Calculated properties

We ran mBEEF on PdPt₅ intermetallic (space group C2/m) and found that its mean density of states in a window of roughly ±0.2 eV centred on EF is 1.677 states/eV per atom.
We ran revTPSS on Cl₆GeK₂ (space group I4/m) and found that its calculated min. direct gap is 2.219 eV.
In experiments on C6Cl4O2 (P21/c) at ambient pressure, the volume is 16.71 Å³/atom (123 K, diffraction). When C₆Cl₄O₂ (space group P2₁/c) (at a pressure of 1.5 GPa) is calculated with r2SCAN+rVV10, the atomic volume is 15.0 Å3/atom.
We ran r2SCAN meta-GGA on AsCrSe (space group Pca2₁) (up-up-down-down magnetic structure) and found that its maximum site-projected spin moment is 3.147 μ_B and its magnetic energy difference ΔE vs. the FM-start calculation is 52.67 meV per Cr atom.
When C7H7NO2Se4 (space group P21/c) is calculated with rVV10 (remark: without LO-TO splitting), the top zone-centre optical mode is 3232 cm^-1.
When FeCo₂Ni₉ intermetallic (space group P4/mmm) (at a pressure of 8 GPa) is calculated with HSE06 hybrid DFT, the calculated energy band gap is 0.00 eV.
When Cu2MnHfS4 (space group I-42m) is calculated with r2SCAN meta-GGA, the electron effective mass m* is 1.00 m0.
When UCo2 (Fd-3m) is measured, the band gap is 0 eV (a metal, no gap). When UCo₂ intermetallic (space group Fd3̄m) is calculated with PBEsol+SOC, the calculated energy band gap is 0.00 eV.